Computed values

formula & symmetry & case & functional & result & experiment \\
\hline
ordered InAs$_{0.5}$Sb$_{0.5}$ & Pmn2$_1$ & - & r²SCAN & density 5.572 g/cm³; mean distance to the nearest neighbour 2.694 Å & - \\
Pt$_7$V & Fm-3m & - & r²SCAN & density 19.39 g/cm³; mean distance to the nearest neighbour 2.778 Å; lattice constant a 7.857 Å; mean distance from the V site to its 12 nearest neighbours 2.778 Å & - \\
Ni$_6$Fe$_5$Ge & C2/m & - & r²SCAN & density 8.599 g/cm³; mean distance to the nearest neighbour 2.472 Å; lattice constant a 12.33 Å; lattice constant b 5.096 Å; lattice constant c 4.327 Å; β of the conventional cell 91.03 ° & - \\
PbCdP$_2$ & P-4m2 & - & r²SCAN & density 5.851 g/cm³; mean distance to the nearest neighbour 2.582 Å; lattice constant a 4.245 Å; lattice constant c 6.010 Å; mean distance from the Pb site to its 4 nearest neighbours 2.638 Å & - \\
α-CrSr$_2$O$_4$ & - & - & r²SCAN & density 5.336 g/cm³; mean distance to the nearest neighbour 2.091 Å; lattice constant a 3.785 Å; lattice constant c 12.65 Å; mean distance from the Cr site to its 6 nearest neighbours 1.923 Å & a = 3.819, c = 12.505 Å (powder XRD) \\
Al$_3$Te$_2$Se$_2$ & C2/m & - & r²SCAN & density 4.950 g/cm³; mean distance to the nearest neighbour 2.610 Å; lattice constant a 12.75 Å; lattice constant b 3.855 Å; lattice constant c 6.822 Å; β of the conventional cell 98.58 ° & - \\
NiCoCl$_6$ & R3m & - & rev-vdW-DF2 & density 3.244 g/cm³; mean distance to the nearest neighbour 2.244 Å; lattice constant a 10.20 Å; lattice constant c 16.90 Å & - \\
Zr$_3$CN$_2$ & P-3m1 & - & r²SCAN & density 6.991 g/cm³; mean distance to the nearest neighbour 2.300 Å; lattice constant a 3.218 Å; lattice constant c 16.61 Å & - \\
CaMnCl5 & C2/c & - & r²SCAN & density 2.494 g/cm³; mean distance to the nearest neighbour 2.398 Å; lattice constant a 10.62 Å; lattice constant b 7.659 Å; lattice constant c 9.776 Å; β of the conventional cell 114.3 ° & - \\
Ni5Cu4In2Sb & P3m1 & - & r²SCAN & density 9.389 g/cm³; mean distance to the nearest neighbour 2.548 Å; lattice constant a 4.215 Å; lattice constant c 10.33 Å; mean distance from the In site to its first shell of neighbours 2.688 Å & - \\
Lu$_6$Se$_5$ & C2/m & - & GGA-PBEsol & density 9.709 g/cm³; mean distance to the nearest neighbour 2.752 Å; lattice constant a 6.728 Å; lattice constant b 11.64 Å; lattice constant c 6.717 Å; β of the conventional cell 110.0 ° & - \\
CuKRb$_2$Cs$_2$P$_2$ & R-3m & - & HSE & density 3.623 g/cm³; mean distance to the nearest neighbour 3.051 Å; lattice constant a 5.992 Å; lattice constant c 26.59 Å; mean distance from the P site to its first shell of neighbours 2.264 Å & - \\
AlRuCo & I4mm & - & GGA-PBEsol & density 8.375 g/cm³; mean distance to the nearest neighbour 2.494 Å; lattice constant a 2.857 Å; lattice constant c 9.086 Å; mean distance from the Ru site to its 14 nearest neighbours 2.700 Å & - \\
TiTa2Mo4 & C2/m & - & r²SCAN & density 11.49 g/cm³; mean distance to the nearest neighbour 2.732 Å; lattice constant a 10.14 Å; lattice constant b 3.187 Å; lattice constant c 7.151 Å; β of the conventional cell 97.05 ° & - \\
Bi$_2$AuLiSe$_4$ & P2/m & - & r²SCAN & density 7.904 g/cm³; mean distance to the nearest neighbour 2.793 Å; lattice constant a 7.202 Å; lattice constant b 4.079 Å; lattice constant c 7.317 Å; β of the conventional cell 113.6 ° & - \\
Sn$_3$CoAu$_3$ & R-3 & - & r²SCAN & density 11.73 g/cm³; mean distance to the nearest neighbour 2.679 Å; lattice constant a 7.700 Å; lattice constant c 16.63 Å; mean distance from the Co site to its 9 nearest neighbours 2.851 Å & - \\
ordered AgSn$_{0.5}$Ge$_{0.5}$SiP$_3$ & P1 & 43% unlike-species pairs, P1 ordering & r²SCAN & density 4.279 g/cm³; mean distance to the nearest neighbour 2.304 Å; lattice constant a 6.817 Å; lattice constant b 8.650 Å; lattice constant c 8.659 Å & - \\
PbSnCu$_4$S$_4$Se$_2$ & Cm & - & r²SCAN & density 5.559 g/cm³; mean distance to the nearest neighbour 2.344 Å; lattice constant a 6.762 Å; lattice constant b 11.93 Å; lattice constant c 6.761 Å; β of the conventional cell 108.4 ° & - \\
FeV$_{15}$ & Cmmm & - & r²SCAN & density 6.539 g/cm³; mean distance to the nearest neighbour 2.543 Å; lattice constant a 5.926 Å; lattice constant b 8.357 Å; lattice constant c 8.410 Å; mean distance from the Fe site to its 8 nearest neighbours 2.536 Å & - \\
Fe4CoCu3B4 & Amm2 & - & r²SCAN & density 7.804 g/cm³; mean distance to the nearest neighbour 2.077 Å; lattice constant a 7.102 Å; lattice constant b 4.275 Å; lattice constant c 7.234 Å; mean distance from the Cu site to its 15 nearest neighbours 2.511 Å & - \\
Co$_3$SrB & Imma & - & r²SCAN & density 6.114 g/cm³; mean distance to the nearest neighbour 2.247 Å; lattice constant a 5.038 Å; lattice constant b 7.901 Å; lattice constant c 7.512 Å; mean distance from the Co site to its 2 nearest neighbours 2.086 Å & - \\
Sc$_3$Se$_2$S$_2$ & C2/m & - & r²SCAN & density 3.791 g/cm³; mean distance to the nearest neighbour 2.609 Å; lattice constant a 13.95 Å; lattice constant b 3.796 Å; lattice constant c 6.574 Å; β of the conventional cell 116.1 ° & - \\
ordered Cd$_{0.75}$Hg$_{0.25}$Te & Pc & - & HSE & density 6.156 g/cm³; mean distance to the nearest neighbour 2.841 Å; lattice constant a 8.040 Å; lattice constant b 9.280 Å; lattice constant c 8.043 Å; β of the conventional cell 109.5 ° & - \\
Mo$_4$Ru$_2$Nb$_3$ & P-3m1 & - & r²SCAN & density 10.06 g/cm³; mean distance to the nearest neighbour 2.716 Å; lattice constant a 4.487 Å; lattice constant c 8.185 Å; mean distance from the Ru site to its 14 nearest neighbours 2.922 Å & - \\
AlRe$_2$V$_3$ & P4/mmm & - & r²SCAN & density 10.92 g/cm³; mean distance to the nearest neighbour 2.604 Å; lattice constant a 3.058 Å; lattice constant c 8.983 Å; mean distance from the Re site to its 14 nearest neighbours 2.793 Å & - \\
CuKRbP & P2$_1$/m & - & HSE & density 3.231 g/cm³; mean distance to the nearest neighbour 2.822 Å; lattice constant a 6.122 Å; lattice constant b 5.908 Å; lattice constant c 6.529 Å; β of the conventional cell 107.5 ° & - \\
MnUBa$_2$S$_6$ & Fm-3m & uniaxial [110] strain of +0.5% & GGA-PBEsol & density 5.301 g/cm³; mean distance to the nearest neighbour 2.626 Å; shortest distance from U to its first shell of neighbours 2.516 Å; longest distance from U to its first shell of neighbours 2.519 Å; mean transverse strain -0.157 % & - \\
W2B3 & Cmcm & - & r²SCAN & density 14.17 g/cm³; mean distance to the nearest neighbour 2.007 Å; lattice constant a 3.217 Å; lattice constant b 19.02 Å; lattice constant c 3.067 Å; mean distance from the W site to its first shell of neighbours 2.373 Å & - \\
Ti$_3$NbSe$_6$Te$_2$ & P3m1 & - & r2SCAN+D3(BJ) & density 5.675 g/cm³; mean distance to the nearest neighbour 2.607 Å; lattice constant a 3.535 Å; lattice constant c 26.11 Å; mean distance from the Ti site to its 6 nearest neighbours 2.633 Å & - \\
SnInNiPd & P4mm & - & r²SCAN & density 9.352 g/cm³; mean distance to the nearest neighbour 2.645 Å; lattice constant a 3.601 Å; lattice constant c 5.458 Å; mean distance from the Sn site to its 6 nearest neighbours 2.728 Å & - \\
AgTbLa$_2$ & P4/mmm & - & GGA-PBEsol & density 7.783 g/cm³; mean distance to the nearest neighbour 3.301 Å; lattice constant a 3.715 Å; lattice constant c 8.418 Å; shortest distance from Ag to another atom 3.231 Å & - \\
ordered MoS$_{0.5}$Se$_{0.5}$Te & P3m1 & - & r2SCAN+rVV10 & density 6.928 g/cm³; mean distance to the nearest neighbour 2.591 Å; lattice constant a 3.384 Å; lattice constant c 13.49 Å; mean distance from the Mo site to its 6 nearest neighbours 2.601 Å & - \\